DFT results

MACE-MPA-0 (machine-learned potential) predicts that ZrSiO4 (F-43m) has a cell volume per atom of 24.1 Å³ per atom. In the lab, ZrSiO4 (I41/amd) shows a volume of 10.94 Å³/atom (diffraction).
GLLB-SC predicts that rhombohedral In₂O₃ has a computed bandgap of 2.96 eV. In the lab, it shows an optical gap of 3.7 eV (corundum (α)).
HSE06@PBE predicts that LaY5O9 (Cm) (+0.8% biaxial strain in the (001) plane) has a computed bandgap of 5.64 eV.
MACE-MPA-0 (machine-learned potential) predicts that the bismuth ruthenium iron oxide Bi₂RuFeO₆ (R3) (+1.6% strain along [0001], no Poisson relaxation) has an E_strained − E_unstrained of 1.228 meV atom⁻¹ and a tension-positive uniaxial stress of 1.827 GPa.
PET-OMat-S (machine-learned potential) predicts that In₂AlAs₂Sb (Imm2) has a cell volume per atom of 29.7 Å³ per atom.
DFT-HSE06 gives SnF2Br2 (Cmmm) (on the lattice of TiF2Br2) a computed lowest direct band-gap energy E_dir of 2.568 eV.
GFN1-xTB (tight binding) gives Al₈P₇As (Pmm2) (remark: without LO-TO splitting) a maximum zone-center phonon frequency (no LO-TO splitting) of 419 1/cm.
SevenNet-0 (machine-learned potential) gives SnSiC₂ (R3m) an incompressibility of 186 GPa.
LDA (VWN) gives PtPd₂ intermetallic (Fmmm) (remark: doubtful) an average DOS within approximately ±0.4 eV of the Fermi level of 1.626 states/eV per atom.
LDA (VWN) gives CoCuAl intermetallic (P3m1) a net magnetization of 0.26 μB/atom.
DFT-r2SCAN gives NbWAl intermetallic (P6̄m2) a N(E_F) of 0.630 states/eV per atom and an average v_F of 4.569 10⁵ m/s.
r2SCAN+rVV10 predicts that ScBN₂ (P6̄m2) (remark: doubtful) has an average DOS within approximately ±0.2 eV of the Fermi level of 0.220 states/eV per atom.
MACE-MPA-0 (machine-learned potential) gives Hf₃Zr₄Sn intermetallic (Pmm2) a cell volume per atom of 22.7 Å³ per atom.
DFT-PBEsol predicts that SnGeSi₂O₈ (Pm) ((010) in-plane biaxial strain of +1%) has a computed lowest direct band-gap energy E_dir of 1.844 eV.
DFT-PBE gives the hafnium chromium silicide Hf₂Cr₃Si (P6₃/mmc) a formation enthalpy of -0.34 eV/atom.
DFT-PBEsol gives YAgOTe (R3m) (remark: doubtful) an average DOS within approximately ±0.2 eV of the Fermi level of 0.307 states/eV per atom.
DFT-PBE predicts that the gallium aluminum nitride GaAlN₂ (Cm) ((100) in-plane biaxial strain of -1.2%) has a cell parameter a of 11.68 angstrom, a b of 3.136 angstrom, a lattice parameter c of 5.425 angstrom, a density ρ of 4.710 g/cm3, a ⟨d_NN⟩ of 1.905 angstrom and a minimum first-shell distance around N of 1.884 angstrom.
GW (G₀W₀@PBE) gives BaSrHfTiO₆ (Pmmm) (uniaxial strain ∥ [001]: -3%) a computed bandgap of 3.88 eV.
DFT-r2SCAN gives TiW intermetallic (Pm3̄m) (uniaxial strain ∥ [111]: -1.2%) a lowest zone-center optical phonon frequency (negative if imaginary) of 247.7 1/cm.
EAM (force field) predicts that Cu₃Al intermetallic (P4/mmm) has a lowest zone-center optical phonon frequency (negative if imaginary) of 166.1 1/cm.
DFT-PBE gives ZrSi₃O₈ (Cm) a computed bandgap of 4.16 eV.
DFT-PBEsol predicts that Zr₂Fe₃Ga intermetallic (P6₃/mmc) ((101̄0) in-plane biaxial strain of +2.4%) has an average DOS within approximately ±0.4 eV of the Fermi level of 0.736 states/eV per atom, a DOS spin polarization near E_F of 1.30 %, a maximum spin magnetic moment on a single atom of 1.622 Bohr magnetons, an E_strained − E_unstrained of 15.57 meV atom⁻¹ and a direction-averaged in-plane stress σ_ip (positive for tension) of 7.065 GPa.
DFT-PBEsol predicts that GeSi7 (R3) (-1.5% biaxial strain in the (0001) plane) has an out-of-plane strain ε_⊥ for the (0001) orientation of 0.881 %.
DFT-PBEsol gives Ti₂CO₂ (I4̄m2) (at 9 GPa) (remark: doubtful) an average high-frequency dielectric constant of 10.19.
r2SCAN+D3(BJ) predicts that Bi₅GaSe₄Te₅ (P3m1) (remark: doubtful: the gap is so narrow that the bands may be inverted) has a harmonic mean of the directional hole effective masses of 0.593 m₀.
PW91 gives CaTi₄P₆O₂₄ (R3̄) (uniaxial strain ∥ [0001]: +0.75%) a computed bandgap of 2.90 eV.
SevenNet-0 (machine-learned potential) predicts that cubic SrZrO₃ has a Voigt–Reuss–Hill shear modulus of 86.14 GPa, a VRH Young's modulus of 218.7 GPa, an elastic stiffness coefficient c11 of 313.9 GPa, an elastic stiffness coefficient c12 of 80.34 GPa, an elastic stiffness coefficient c44 of 70.16 GPa and a Poisson's ratio (Voigt–Reuss–Hill average) of 0.270. In experiments on SrZrO3 (Pnma), the Poisson's ratio is 0.25. In experiments on SrZrO3 (perovskite, Pnma), the Young's modulus is 170 GPa.
optB88-vdW gives alpha-Sn (Fd3̄m) (remark: without LO-TO splitting) a maximum zone-center phonon frequency (no LO-TO splitting) of 175 1/cm. As measured, Sn (alpha (diamond cubic), Fd-3m) has a highest zone-centre phonon of 196.7 cm⁻¹ (film, 300 K, Raman mapping).
PBE0@PBE gives ZnP4 (P41212) (-2.4% uniaxial strain along [100]) a computed bandgap of 1.93 eV.
DFT (LDA) predicts that the tungsten molybdenum selenide WMoSe₄ (Pmma) ((001) biaxial strain, ε_∥ = +1%, ε_⊥ = 0) has a computed bandgap of 0.77 eV. Experiment gives Mo0.5W0.5Se2 (monolayer, P63/mmc) an optical gap of 1.57 eV (monolayer, 300 K, photoluminescence).
WC gives NbMoN2 (P-6m2) (at 10 GPa) a computed bandgap of 0.00 eV.
DFT-PBE predicts that SnGe₂Si₂ (Cm) ((001) in-plane biaxial strain of +1.5%) (remark: doubtful: the k-points may have missed a band edge, or a crossing of bands) has a computed bandgap of 0.25 eV.